Simulation summary

Compound	Symmetry	Case	observed	Method	Remark	Result
monoclinic Li<sub>2</sub>CoSnO<sub>4</sub>	P2/m	-	-	r²SCAN	-	magnetic moment per atom 0.38 μB/atom
In8PAs3Sb4	R3m	-	-	MS0	doubtful: it includes the strain energy of another functional's geometry	enthalpy of formation -0.16 eV per atom
tetragonal NbNiGe	I4/mmm	-	-	r²SCAN	-	room-temperature resistivity 39.6 μΩ-cm
rhombohedral Sc<sub>4</sub>Zn<sub>3</sub>Ga	R-3m	-	-	r²SCAN	-	crystallographic density D<sub>x</sub> 5.003 g/cc; avg. NN distance r<sub>NN</sub> 2.859 angstrom; lattice constant a 4.710 angstrom; c-axis length 23.09 angstrom; avg. NN distance at the Ga site (14 neighbors) 3.090 angstrom
monoclinic ordered FrRb<sub>2</sub>I<sub>2.5</sub>Br<sub>0.5</sub>	C2/m	-	-	r²SCAN	-	cell volume per atom 52.7 Å3/atom
MgHf2Au3	P4/mmm	at 2.5 GPa	-	HSE06	-	lowest optical-branch frequency at the BZ center (negative for an imaginary mode) 52.85 cm^-1
beta-tungsten monoboride	Cmcm	+1.2% [010] uniaxial strain	unstrained WB (I41/amd): volume 10.27 Å³/atom (diffraction)	GGA-PBEsol	-	cell volume per atom 10.3 Å3/atom
cubic Rb<sub>2</sub>SBr<sub>6</sub>	Fm-3m	-	-	HSE06	-	enthalpy of formation -0.87 eV per atom
Cu2MnZrSe4	Fmm2	-	-	r²SCAN	-	largest local spin magnetic moment μ<sub>spin</sub> 4.376 μB
tetragonal Y<sub>2</sub>RuZn	P4/mmm	-	-	GGA-PBEsol	-	bulk modulus B 86 GPa
Cu3Au-type TiIr<sub>3</sub>	-	-	volume 14.21 Å³/atom (diffraction)	MS-PBEl	-	cell volume per atom 14.1 Å3/atom
tetragonal Ti<sub>4</sub>V	I4/m	-	-	r2SCAN+rVV10	-	density of states within about 0.2 eV of the Fermi energy 1.864 states/eV per atom
trigonal MgYAu<sub>2</sub>Hg<sub>2</sub>	P-3m1	-	-	HSE12s	-	density of states within about 0.2 eV of the Fermi energy 0.395 states/eV per atom
tetragonal ordered In<sub>0.25</sub>Ga<sub>0.5</sub>Al<sub>0.25</sub>Sb	I-4	[110] axis strained by +3%, remaining dimensions unchanged	-	GGA-PBEsol	-	E(ε) − E(0) 7.345 meV/atom; stress along the uniaxial loading direction (positive for tension) 2.514 GPa
monoclinic KAgZnS<sub>2</sub>	P2/c	-	-	HSE06	-	calculated minimum direct band gap 2.689 eV
In3GaTe10	Cm	-	-	revPBE0	doubtful: it includes the strain energy of another functional's geometry	mixing energy relative to In<sub>2</sub>Te<sub>5</sub> and Ga<sub>2</sub>Te<sub>5</sub> in the Cc structure 5.570 meV/atom
rhombohedral ScAs<sub>3</sub>S<sub>6</sub>	R3m	-	-	r2SCAN+D3(BJ)	-	lowest optical-branch frequency at the BZ center (negative for an imaginary mode) -40.85 cm^-1
monoclinic Na<sub>2</sub>HfBr<sub>2</sub>I<sub>4</sub>	C2/m	-	-	r²SCAN	-	enthalpy of formation -1.51 eV per atom
HgSnBiSb	I212121	-	-	r²SCAN	without LO-TO splitting	ω<sub>max</sub>(Γ) 167 cm^-1
tetragonal LiKSTe<sub>4</sub>	I-4	-	-	MS-B86bl	-	harmonic average of the effective mass of holes over crystal directions 1.581 m_0
tetragonal BaZrPt	P4/nmm	-	-	r²SCAN	-	ρλ along the c-axis 24.89 10⁻¹⁶ Ω m²
Ca5Se4Te	I4/m	-3% biaxial strain in the (001) plane, other dimensions held	-	r2SCAN+D3(BJ)-ATM	-	calculated minimum direct band gap 2.713 eV
tetragonal calcium thioaluminate (CaAl<sub>2</sub>S<sub>4</sub>)	P-42m	-	-	GGA-PBEsol	without LO-TO splitting	ω<sub>max</sub>(Γ) 492 cm^-1
orthorhombic ZrCu<sub>2</sub>	Cmcm	-	-	r²SCAN	-	calculated band gap E<sub>g</sub> 0.00 eV